First-principles data

When (NH4)2In2B2P4O16(OH)2 [P-1] is calculated with r2SCAN meta-GGA, the average volume per atom is 9.8 Å³/atom. Experiment gives (NH4)2In2B2P4O16(OH)2 (P-1) a volume of 9.77 Å³/atom (293 K, diffraction).

When Ge₂IrMg₈ [C2/m, no. 12] is calculated with r2SCAN meta-GGA, the average volume per atom is 19.3 Å³/atom.

We ran GW (G0W0 from r2SCAN) on LaNb₃O₉ [P2₁/m, no. 11] and found that its computed minimum direct band gap is 4.12 eV, its VBM quasiparticle weight Z is 0.73, its spectral weight of the quasiparticle peak at the CBM is 0.78, its computed band gap with SOC is 4.08 eV and its computed direct band gap with SOC is 4.12 eV. As measured, LaNb3O9 (perovskite) has a band gap of 3.22 eV.

When CaPd₃Sc₂ [P4/mmm, no. 123] is calculated with r2SCAN meta-GGA, the worst-axis ρ0λ is 11.3 ×10⁻¹⁶ Ω m².

We ran r2SCAN meta-GGA on MnFe [Pmmn] and found that its average volume per atom is 12.6 Å³/atom.

We ran r2SCAN+rVV10 on Br₃CsZn [C2/m, no. 12] and found that its C46 is 1.3 GPa.

We ran r2SCAN meta-GGA on Ca₂Rh₁₂Si₇ [P6̄, no. 174] and found that its average Bader charge of Ca is 1.41 e, its average Bader charge of Rh is -0.73 e and its average Bader charge of Si is 0.85 e.

We ran r2SCAN meta-GGA on Zr4CoRu3 [P4/mmm] and found that its Zr 4d electron count per atom (filled states) is 3.0, its EF-referenced center of mass of the occupied Zr 4d partial DOS is -2.70 eV, its Co 3d electron count per atom (filled states) is 7.7, its EF-referenced center of mass of the occupied Co 3d partial DOS is -2.38 eV, its Ru 4d electron count per atom (filled states) is 7.4 and its EF-referenced center of mass of the occupied Ru 4d partial DOS is -2.70 eV.

We ran r2SCAN meta-GGA on CrCuGeS₄ [Imma, no. 74] and found that its average spin moment per Cr atom including induced moments is 3 μB.

We ran r2SCAN meta-GGA on O₈RbSbV₂ [C2/m, no. 12] and found that its energy above hull (E_hull) is 0.0 meV/atom, its cohesive energy of the solid is 5.21 eV per atom, its theoretical density is 3.61 g/cm3 and its ΔHf (incl. SOC) is -2.257 eV per atom.

When C4H10CuN2O4 [C2/m] is calculated with r2SCAN+rVV10, the effective mass of electrons is 27.00 m0.

When AgLaSe₂ [P2₁2₁2₁, no. 19] is calculated with r2SCAN+rVV10, the B/G ratio is 2.57, the longitudinal elastic wave velocity (vl) is 3.52 km/s, the S-wave velocity VS is 1.78 km/s, the average acoustic velocity is 2.00 km/s, the Debye temperature θD is 198 K and the amorphous limit of the lattice thermal conductivity is 0.44 W/mK.

When La2Ce2O7 [Fd-3m] is calculated with r2SCAN meta-GGA, the n-type DOS effective mass is 37 m0, the 300 K effective density of conduction-band states NC is 5.6e+21 per cm³, the energy offset of the second conduction band from the first is 0.00 eV, the hole effective mass is 4.4 m0, the hole DOS effective mass is 12 m0 and the 300 K effective density of valence-band states NV is 1.1e+21 per cm³.

When NbAu4 [I4/mmm] is calculated with r2SCAN meta-GGA, the computed band gap is 0.00 eV.

When AuBa₄Sn [C2/c, no. 15] is calculated with r2SCAN meta-GGA, the Au local moment is 0.07 μB.

We ran HSE06 hybrid DFT on CsLuS₂ [P6₃/mmc, no. 194] and found that its computed band gap is 3.04 eV.

When double perovskite O₆SbScSr₂ [P2₁/c, no. 14] is calculated with HSE06 hybrid DFT, the computed minimum direct band gap is 5.71 eV, the computed band gap with SOC is 5.71 eV and the computed direct band gap with SOC is 5.71 eV.

When BaF₇MgW [P2₁/c, no. 14] is calculated with r2SCAN+U, the n-type DOS effective mass is 0.54 m0, the 300 K effective density of conduction-band states NC is 9.9e+18 per cm³, the ΔE to next CB (same spin) is 0.79 eV, the hole DOS effective mass is 36 m0, the 300 K effective density of valence-band states NV is 5.5e+21 per cm³ and the separation of the two highest valence bands in the VBM spin channel is 0.00 eV.

We ran r2SCAN meta-GGA on AlMg₂Sc₃ [P3̄m1, no. 164] and found that its CIE L* is 80, its CIELAB a* (+ red, − green) is -1, its CIE 1976 b* coordinate is 5 and its chroma C* is 5.

We ran r2SCAN meta-GGA on SbSc₂ [I4/mmm, no. 139] and found that its interband ε2 averaged over 800–2500 nm is 18.

When Au₃Ir₂Zr₃ [P6̄2m, no. 189] is calculated with r2SCAN meta-GGA, the 400–700 nm absorption cross section per volume of a sphere in water in the small-particle limit is 14 μm²/μm³ and the 700–1350 nm absorption cross section per volume of a sphere in water in the small-particle limit is 5.0 μm²/μm³.

When B₈CsF₂KO₁₂ [P321, no. 150] is calculated with r2SCAN meta-GGA, the mh* (ab plane) is 7.8 m0 and the effective hole mass along the crystallographic c axis is 36 m0.

We ran r2SCAN+rVV10 on C₁₂H₁₀BiCl₃N₂ [P1̄, no. 2] and found that its energy separation between the two highest valence bands is 0.01 eV.

We ran r2SCAN+rVV10 on Ba₄NTe₂ [I4/mmm, no. 139] and found that its Ba 5p electron count per atom (filled states) is 6.0, its EF-referenced center of mass of the occupied Ba 5p partial DOS is -14.87 eV, its N 2p electron count per atom (filled states) is 4.8, its EF-referenced center of mass of the occupied N 2p partial DOS is -2.34 eV, its Te 5s electron count per atom (filled states) is 1.9 and its EF-referenced center of mass of the occupied Te 5s partial DOS is -12.19 eV.

We ran HSE06 hybrid DFT on Br₆KSbTl₂ [R3, no. 146] and found that its computed band gap is 3.50 eV.

When Ag2IrO5 [C2/c] is calculated with r2SCAN meta-GGA, the intraband plasma frequency is 2.55 eV, the root-mean-square Fermi velocity is 2.72 ×10⁵ m/s, the ρ0 × λ is 22.5 ×10⁻¹⁶ Ω m², the minimum plasma frequency is 1.02 eV, the highest plasma frequency ωp in any direction is 3.20 eV and the ρ0λ along the best axis is 14.8 ×10⁻¹⁶ Ω m².

We ran r2SCAN with spin–orbit coupling on H₃STl [Pmc2₁, no. 26] and found that its spin splitting of the valence band is 0.00 meV, its conduction-electron spin splitting is 27 meV and its conduction-band spin-splitting coefficient α is 0.34 eV Å.

When B2 ZrPd [Pm-3m] is calculated with r2SCAN meta-GGA, the 4d-projected local density of states at the Fermi level per eV per zirconium atom is 1.49 and the 4d-projected local density of states at the Fermi level per eV per palladium atom is 0.37.

When AgCaInMg [F4̄3m, no. 216] is calculated with r2SCAN meta-GGA, the elastic shear modulus is 16.5 GPa, the Young's modulus E is 44.3 GPa, the ν is 0.35, the theoretical density is 5.16 g/cm3, the bulk modulus is 47.8 GPa and the universal elastic anisotropy index is 1.5.

We ran r2SCAN meta-GGA on Nb₅RhW₄ [P4/mmm, no. 123] and found that its Fermi-level density of states g(EF) in the presence of SOC is 0.52 per eV per atom and its spin-orbit-corrected cohesive energy E_coh is 6.84 eV per atom.

When SbSn₂Te [R3̄m, no. 166] is calculated with r2SCAN+rVV10, the Fermi-level density of states g(EF) in the presence of SOC is 0.56 per eV per atom.

When Te₂V [R3m, no. 160] is calculated with r2SCAN+rVV10, the average Bader charge of V is 1.12 e and the average Bader charge of Te is -0.56 e.